{"formula": "Ba2DyCu2CoO7", "sg": "Pmmm", "xc": "r2SCAN", "bulk modulus B_0 [GPa]": 118}
{"formula": "xenotime YPO4", "sg": "I41/amd", "xc": "HSE06", "calculated smallest direct gap [eV]": 8.05, "calculated band gap with SOC [eV]": 7.84, "density ρ [g/cm³]": 4.25, "energy relative to the most stable decomposition products [meV/atom]": -173, "lab value": "optical gap 8.55 eV (powder, 7 K, exciton peak in VUV luminescence excitation spectrum), density 4.25 g/cm³ (xenotime)"}
{"formula": "BiInO4", "sg": "Cmmm", "xc": "HSEsol", "atomic volume [Å³/atom]": 12.9}
{"formula": "(310) ordered W0.125Mo0.875 surface", "sg": "Im-3m", "xc": "r2SCAN", "surface energy γ [J m⁻²]": 3.47}
{"formula": "Sr2GeO4", "sg": "I4/mmm", "xc": "r2SCAN", "formation enthalpy [eV per atom]": -2.67}
{"formula": "Ag2BeSiS4", "sg": "I-4", "xc": "r2SCAN", "formation enthalpy [eV per atom]": -0.66}
{"formula": "Mg3(PO4)2", "sg": "R-3m", "xc": "the study of doping limits (r²SCAN, against HSE06's band edges)", "CBM energy minus n-type Fermi-level pinning energy [eV]": 2.04, "Fermi-level limit for hole doping, measured upward from the top of the valence band [eV]": 1.84}
{"formula": "Ca3Pt2Ge3", "sg": "Cmcm", "xc": "PBEsol", "magnetic moment per atom [μ_B/atom]": 0.00}